{"compound": "Ta2Co2GaSb", "space_group": "#122", "method": "r2SCAN+rVV10", "cell volume per atom [A^3/atom]": 16}
{"compound": "Yb2NiCdSn2", "space_group": "Pmc21", "method": "r2SCAN", "cell volume per atom [A^3/atom]": 23}
{"compound": "BiAuO2", "space_group": "#2", "method": "r2SCANh", "cell volume per atom [A^3/atom]": 19}
{"compound": "ordered Mg0.75Zn0.25Sc2Se4", "space_group": "#10", "method": "r2SCAN+rVV10", "cell volume per atom [A^3/atom]": 23}
{"compound": "ordered Hf0.8Zr0.2Ni3", "space_group": "#123", "method": "r2SCAN", "cell volume per atom [A^3/atom]": 13}
{"compound": "T2-MgAl2C2", "method": "HSEsol", "cell volume per atom [A^3/atom]": 11, "observed": "volume = 11.49 Å³/atom (298 K, diffraction)"}
{"compound": "TiV2Tc3", "space_group": "#164", "method": "r2SCAN", "cell volume per atom [A^3/atom]": 14}
{"compound": "Hf8In4N5", "space_group": "#164", "method": "r2SCAN", "cell volume per atom [A^3/atom]": 16}
{"compound": "Hf3Os2InBi", "space_group": "#139", "method": "r2SCAN", "cell volume per atom [A^3/atom]": 21}
{"compound": "NiHf31O64", "space_group": "Cmm2", "method": "r2SCAN", "cell volume per atom [A^3/atom]": 11}
{"compound": "Cu2HgSiSe3S", "space_group": "#8", "method": "r2SCAN", "cell volume per atom [A^3/atom]": 22}
{"compound": "KLuGa2S5", "space_group": "#115", "method": "r2SCAN+rVV10", "cell volume per atom [A^3/atom]": 22}
{"compound": "rock-salt LaAs", "space_group": "Fm-3m", "method": "r2SCAN", "cell volume per atom [A^3/atom]": 30, "observed": "volume = 28.72 Å³/atom (diffraction)"}
{"compound": "orthorhombic LaBO3", "method": "r2SCAN+rVV10", "cell volume per atom [A^3/atom]": 12, "observed": "volume = 12.52 Å³/atom (diffraction)"}
{"compound": "SrO2", "space_group": "I4/mmm", "method": "r2SCAN0", "cell volume per atom [A^3/atom]": 14, "observed": "volume = 13.76 Å³/atom (diffraction)"}
{"compound": "Ag4WS5", "space_group": "#82", "method": "r2SCAN+rVV10", "cell volume per atom [A^3/atom]": 22}
{"compound": "LiHg2AlO4", "space_group": "#13", "method": "r2SCAN", "cell volume per atom [A^3/atom]": 14}
{"compound": "CaMgGa2", "space_group": "#122", "method": "r2SCAN+rVV10", "cell volume per atom [A^3/atom]": 26}
{"compound": "La2Te3O12", "space_group": "P21/c", "method": "HSE06", "cell volume per atom [A^3/atom]": 14}
{"compound": "Heusler YCu2In", "method": "r2SCAN", "cell volume per atom [A^3/atom]": 18, "observed": "volume = 17.98 Å³/atom (diffraction)"}
{"compound": "Mg2SnS4", "space_group": "Pnma", "method": "r2SCAN", "cell volume per atom [A^3/atom]": 22}
{"compound": "InGaBi2", "space_group": "I-42d", "method": "r2SCAN+rVV10", "cell volume per atom [A^3/atom]": 35}
{"compound": "tetragonal Nb5Ge3", "method": "r2SCAN", "cell volume per atom [A^3/atom]": 17}
{"compound": "Zn4PSeSBr", "space_group": "#82", "method": "r2SCAN", "cell volume per atom [A^3/atom]": 22}
{"compound": "Ga2ZrSn4O13", "space_group": "#10", "method": "HSE06", "cell volume per atom [A^3/atom]": 12}
{"compound": "Ba8V7O22", "space_group": "#12", "method": "r2SCAN+U", "cell volume per atom [A^3/atom]": 15, "observed": "Ba8V7O22 (R-3m): volume = 14.90 Å³/atom (diffraction)"}
{"compound": "LiLa3Mg2Ag3As6", "space_group": "#1", "method": "r2SCAN", "cell volume per atom [A^3/atom]": 24}
{"compound": "K2PdS", "space_group": "P3121", "method": "HSE06", "cell volume per atom [A^3/atom]": 27}
{"compound": "RbHfAsS", "space_group": "#59", "method": "r2SCAN", "cell volume per atom [A^3/atom]": 31}
{"compound": "LuI2", "space_group": "#164", "method": "r2SCAN+D4", "cell volume per atom [A^3/atom]": 35}
{"compound": "Rh7PdZn6Te", "space_group": "#25", "method": "r2SCAN", "cell volume per atom [A^3/atom]": 14}
{"compound": "Co5Al4Si", "space_group": "#123", "method": "r2SCAN", "cell volume per atom [A^3/atom]": 11}